First-principles data

When orthorhombic BaSrZr$_{2}$O$_{6}$ (space group No. 44) is calculated with r2SCAN, the volume is 14.4 Å³ per atom. When tetragonal Pb$_{3}$O$_{4}$ (space group No. 135) is calculated with HSE06, the net magnetic moment is 0.00 μB per atom. We ran r2SCAN on Ti5N4 (space group I4/m) and found that its density is 5.19 g/cm³, its cohesive energy is 6.54 eV/atom and its states at Fermi level is 0.47 per eV per atom. When monoclinic BiSc$_{6}$Te$_{3}$ (space group No. 11) is calculated with r2SCAN, the shear modulus is 26 GPa and the Young's modulus is 69 GPa. We ran r²SCAN+rVV10 on monoclinic RbAuI$_{3}$ (space group No. 12) and found that its formation energy is -0.75 eV per atom. When diopside (CaMgSi$_{2}$O$_{6}$) (space group No. 15) is calculated with r2SCAN, the density is 3.28 g/cm³, the energy above competing phases is -16 meV/atom and the cohesive energy is 6.20 eV/atom. Experiment gives it a density of 3.275 g/cm³ (diopside, 298 K). We ran r2SCAN on the hexagonal SrPd$_{2}$Zn$_{3}$ (11-21) surface (space group No. 191) and found that its surface energy is 0.97 J/m². We ran r2SCAN on orthorhombic Ca₂AuN (space group Cmcm) and found that its net magnetic moment is 0.00 μB per atom. We ran r2SCAN on the tetragonal La$_{2}$PtO$_{4}$ (103) surface (space group No. 139) and found that its work function is 4.90 eV. When triclinic Bi$_{8}$CoSi$_{7}$O$_{28}$ (space group No. 1) is calculated with HSE06, the calculated band gap is 1.70 eV. When monoclinic Cu$_{2}$Nb$_{8}$O$_{21}$ (space group No. 12) is calculated with HSE06, the calculated band gap is 2.28 eV. In the lab, it shows a band gap of 1.65 eV (powder, UV-vis diffuse reflectance). We ran PBEsol on the Hf$_{2}$AlN MAX phase (10-10) surface (space group No. 194) and found that its surface energy is 1.85 J/m². When the orthorhombic GdCo$_{2}$Ni$_{2}$B (111) surface (space group No. 65) is calculated with r2SCAN, the surface energy is 2.02 J/m². When CdBeS2 (space group Pna21) is calculated with r²SCAN+rVV10, the volume is 18.9 Å³ per atom. When orthorhombic Hf$_{24}$SnSi$_{15}$ (space group No. 44) is calculated with r2SCAN, the density is 11.00 g/cm³, the energy above competing phases is 20 meV/atom, the cohesive energy is 6.45 eV/atom and the states at Fermi level is 0.61 per eV per atom. We ran r²SCANh on monoclinic Sr$_{3}$MgZr$_{4}$(AsO$_{4}$)$_{8}$ (space group No. 8) and found that its volume is 14.5 Å³ per atom. We ran r2SCAN on the tetragonal Nb$_{4}$ZnSi (310) surface (space group No. 124) and found that its surface energy is 2.50 J/m². When PtHf6Mo11O48 (space group Cm) is calculated with r²SCAN+rVV10, the bulk modulus is 38 GPa. We ran LDA on monoclinic HfO$_{2}$ (space group No. 14) and found that its net magnetic moment is 0.00 μB per atom. When hexagonal Mg$_{2}$InN (space group No. 194) is calculated with r2SCAN, the shear modulus is 24 GPa and the Young's modulus is 65 GPa. We ran the study of a defect (r²SCAN, against HSE06's band edges) on a Ni substitutional on Ga in cubic Ga$_{7}$AlP$_{8}$ (space group No. 216) and found that its defect's formation energy in mid-gap, under the growth that favours it is 1.28 eV and its defect's formation energy in mid-gap on its cheapest site, under the growth that favours it is 1.28 eV. We ran HSE06 on tetragonal Na$_{2}$CdSnS$_{4}$ (space group No. 82) and found that its calculated least direct gap is 3.02 eV and its calculated band gap with spin-orbit coupling is 3.02 eV. We ran r2SCAN on orthorhombic Sc$_{2}$SiS (space group No. 63) and found that its volume is 17.9 Å³ per atom. When orthorhombic RaErAuSe$_{3}$ (space group No. 63) is calculated with r²SCAN+rVV10 (remark: 4f moments left out), the net magnetic moment is 0.00 μB per atom.